With r2SCAN+rVV10, we obtain for C₂H₁₆N₂Na₄O₁₆P₄Zn (space group P1̄) a band gap pressure coefficient of 120 meV/GPa, a theoretical hydrostatic deformation potential of the gap (dE_g/dlnV) of -5.64 eV, a theoretical logarithmic volume derivative of the minimum direct bandgap of -5.64 eV and an inverse volume compressibility of 46.9 GPa.
With r2SCAN+U, we obtain for Nb₃MnO₈ (space group Cm) a band gap pressure coefficient of -10.6 meV/GPa, a theoretical hydrostatic deformation potential of the gap (dE_g/dlnV) of 1.75 eV, a theoretical logarithmic volume derivative of the minimum direct bandgap of 0.80 eV, a log-log slope of magnetic moment versus volume of 0.21 and an inverse volume compressibility of 165 GPa.
Calculations on ZnMnO3 (space group R-3) with r2SCAN+U yield a band gap pressure coefficient of 14.2 meV/GPa, a theoretical hydrostatic deformation potential of the gap (dE_g/dlnV) of -2.69 eV, a theoretical logarithmic volume derivative of the minimum direct bandgap of -2.77 eV, a log-log slope of magnetic moment versus volume of 0.46 and an inverse volume compressibility of 190 GPa.
Calculations on BiSbOS2 (space group P4/nmm) with r2SCAN+rVV10 yield a band gap pressure coefficient of -18.5 meV/GPa, a theoretical hydrostatic deformation potential of the gap (dE_g/dlnV) of 1.17 eV and an inverse volume compressibility of 63.0 GPa.
With r²SCAN, we obtain for CaCrTeO6 (space group P-31c) a band gap pressure coefficient of -4.8 meV/GPa, a theoretical hydrostatic deformation potential of the gap (dE_g/dlnV) of 0.49 eV, a theoretical logarithmic volume derivative of the minimum direct bandgap of 0.36 eV, a log-log slope of magnetic moment versus volume of 0.22 and an inverse volume compressibility of 102 GPa.
With r2SCAN+rVV10, we obtain for C₅H₈NO₄Tl (space group P2₁) a band gap pressure coefficient of 26.2 meV/GPa, a theoretical hydrostatic deformation potential of the gap (dE_g/dlnV) of -0.52 eV, a theoretical logarithmic volume derivative of the minimum direct bandgap of -0.22 eV and an inverse volume compressibility of 20.0 GPa.
In the lab, AlPO4 (α-quartz type, P3121) shows a bulk modulus of 29.3 GPa (298 K, adiabatic, Hill average from single-crystal constants, ultrasonic pulse). With r²SCAN, we obtain for aluminum phosphate (AlPO₄) (space group I4̄) a band gap pressure coefficient of 173 meV/GPa, a theoretical hydrostatic deformation potential of the gap (dE_g/dlnV) of -3.50 eV, a theoretical logarithmic volume derivative of the minimum direct bandgap of -3.50 eV and an inverse volume compressibility of 20.3 GPa.
Experimentally, GaF3 (R-3c) has a bulk modulus of 28 GPa (powder, angle-dispersive X-ray diffraction up to 10 GPa). Calculations on gallium fluoride (GaF₃) (space group Fd3̄m) with r²SCAN yield a band gap pressure coefficient of 118 meV/GPa, a theoretical hydrostatic deformation potential of the gap (dE_g/dlnV) of -8.29 eV, a theoretical logarithmic volume derivative of the minimum direct bandgap of -7.67 eV and an inverse volume compressibility of 70.2 GPa.